Simulation summary

[PET-MAD-S 1.6 (machine-learned potential)] MgGeO3 (C2/m, #12), +1.5% uniaxial strain parallel to [100]: mean atomic volume = 10.9 A^3/atom [experiment: unstrained MgGeO3 (C2/c): volume 10.88 Å³/atom (293 K, diffraction)]